Calculated properties

MgSb4 in P2_1/c; PBEsol; mean atomic volume: 30.9 Å³ per atom
Sr2Ta2O7 in Cmc21, +1.5% uniaxial strain along [010]; SevenNet-l3i5 (machine-learned potential); mean atomic volume: 14.6 Å³ per atom; vs measured: unstrained Sr2Ta2O7 (Cmc21): volume 13.84 Å³/atom (diffraction)
C2P2O6Te2 in C2/c, under an applied pressure of 6 GPa; rVV10; mean atomic volume: 12.3 Å³ per atom
SrMnSn3 in Pm-3m; HSE06 (remark: not the ground state); mean atomic volume: 29.0 Å³ per atom
HfSnO4 in Pmn21, +2% uniaxial strain along [001]; PBEsol; mean atomic volume: 12.4 Å³ per atom
Mg2Pb2S3Se in Cmm2; B1WC; mean atomic volume: 28.8 Å³ per atom
Ag2SnS2Te in Imm2; PET-OMat-S (machine-learned potential); mean atomic volume: 27.9 Å³ per atom
CuAl2-type iron digermanide; PBEsol; mean atomic volume: 13.7 Å³ per atom
Ni2Al in I4/mmm; PBEsol; mean atomic volume: 11.2 Å³ per atom
AlBiS in Cmc2_1, (001) in-plane biaxial strain of -1%; MACE-MPA-0 (machine-learned potential); mean atomic volume: 27.6 Å³ per atom
BaPt2P in I4_1/amd, (110) in-plane biaxial strain of +4.5%; PET-OMat-S (machine-learned potential); mean atomic volume: 27.6 Å³ per atom
Mn2AgSnTe4 in I-42m; PBEsol; mean atomic volume: 31.2 Å³ per atom
Ca2N2Br in C2/c, +0.5% biaxial strain in the (010) plane; r2SCAN; mean atomic volume: 18.2 Å³ per atom
Hg4PbSe4Te in Imm2; optPBE-vdW; mean atomic volume: 34.4 Å³ per atom
WSSe in Cm; rev-vdW-DF2; mean atomic volume: 19.4 Å³ per atom
Ta5Nb in P-3m1, -0.75% uniaxial strain along [0001]; PBEsol; mean atomic volume: 17.6 Å³ per atom
yttrium iodide in P6_3/m; HSE06 (remark: doubtful: it relaxed to a cell whose proportions differ from the given one's by over 8%); mean atomic volume: 51.9 Å³ per atom; vs measured: YI3 (R-3): volume 42.23 Å³/atom (293 K, diffraction)
MoPd4Ag in Pmmm; BEEF-vdW; mean atomic volume: 16.0 Å³ per atom
AlGa in R-3m, (0001) in-plane biaxial strain of -0.5%; LDA (remark: doubtful: the k-mesh, or the interpolation on it, may be too coarse); mean atomic volume: 16.3 Å³ per atom
L12 Mn3Ge, (111) in-plane biaxial strain of +1.6%; r2SCAN; mean atomic volume: 13.9 Å³ per atom
LuAl2CNO in R-3m; MACE-MPA-0+D3(BJ) (machine-learned potential); mean atomic volume: 11.6 Å³ per atom
HfNbMo2S8 in P-6m2; rev-vdW-DF2; mean atomic volume: 19.1 Å³ per atom
MgZn7Se8 in I-42m; PET-OMat-S+D3(BJ) (machine-learned potential); mean atomic volume: 23.1 Å³ per atom
C26H16S2 in P2/c; r2SCAN+D4; mean atomic volume: 10.3 Å³ per atom; vs measured: volume 10.57 Å³/atom (173 K, diffraction)
CuCr5Se8 in F-43m; MACE-MPA-0 (machine-learned potential); mean atomic volume: 21.0 Å³ per atom
ScOs2Ge2 in I4/mmm; PBEsol; mean atomic volume: 16.8 Å³ per atom
TiNiGe in P-62m, under an applied pressure of 5 GPa; r2SCAN; mean atomic volume: 13.3 Å³ per atom
famatinite Cu3SbS4 in I-42m; PBEsol; mean atomic volume: 19.0 Å³ per atom; vs measured: volume 19.49 Å³/atom (diffraction)
lonsdaleite (C) in P63/mmc; LDA; mean atomic volume: 5.5 Å³ per atom; vs measured: volume 5.56 Å³/atom (diffraction)
V3Ta2Al in P4/mmm; PET-OMat-S (machine-learned potential); mean atomic volume: 15.5 Å³ per atom
silver chloride in R3m; PBEsol; mean atomic volume: 25.4 Å³ per atom; vs measured: AgCl (Fm-3m): volume 21.33 Å³/atom (diffraction)
TaAu6Sb in P4/mmm; TM; mean atomic volume: 18.1 Å³ per atom